C8H4CuN4NiS4 (P42/mmc): theory against experiment

Volume: calculated: r²SCAN+rVV10 16.96 Å³/atom | experiment: 17.05 Å³/atom (298 K, diffraction)